Simulation summary

triclinic C6H6Cl2N2O [P-1]; HSE06+D3; calculated band gap 4.31 eV
monoclinic C6H3F3 [C2/c], at a pressure of 4.5 GPa; HSE12; calculated band gap 5.58 eV
hexagonal zinc sulfide [P63mc], at a pressure of 10 GPa; hybrid DFT (HSE06); calculated band gap 3.84 eV [measured: ZnS (sphalerite, F-43m) at ambient pressure: band gap = 3.6 eV (at Γ)]
CuNbO3 [C2/m], +1% uniaxial strain along [001]; DFT (r2SCAN); calculated band gap 1.29 eV [measured: unstrained CuNbO3 (C2/m): band gap = 2.0 eV]
monoclinic americium dibromide [P21/c]; hybrid DFT (HSE06); calculated band gap 1.99 eV
CsCl-type indium monoselenide [Pm-3m]; hybrid DFT (HSE06); calculated band gap 0.00 eV [measured: InSe (phase not stated): band gap = 1.27 eV (single crystal, n-type, long-wavelength photoresponse cut-off, photocurrent spectrum cut-off)]
trigonal O6Se2Zr [P-3m1]; r2SCAN+rVV10; calculated band gap 4.40 eV
YBrClI [P-1], +0.5% uniaxial strain along [010]; MS1; calculated band gap 3.09 eV
rhombohedral BiCl6Rb [R-3m]; evGW@r2SCAN; calculated band gap 3.90 eV
LuInCl2Br4 [C2], on the lattice of YLuCl2Br4; B1WC; calculated band gap 3.90 eV
PdAuSn6 [R-3], on the lattice of NiAuSn6; hybrid DFT (HSE06); calculated band gap 0.00 eV
rhombohedral sodium lanthanum titanate [R3]; hybrid DFT (HSE06); calculated band gap 3.81 eV
C18H10Cl2O2S2 [P-1], +1.5% uniaxial strain along [100]; r2SCAN+D3(BJ); calculated band gap 1.44 eV [measured: unstrained C18H10Cl2O2S2 (P-1): optical gap = 2.08 eV (295 K, optical spectroscopy)]
La3CuPbS7 [P63]; DFT (r2SCAN); calculated band gap 0.93 eV
monoclinic BaO4 [P2/m], cell parameters taken from SrO4; DFT (r2SCAN) (remark: doubtful: a missing or small moment may come from starting with too little spin, or none); calculated band gap 0.00 eV
cubic HfW4Zr [F-43m], cell parameters taken from HfZrCo4; DFT-PBEsol; calculated band gap 0.00 eV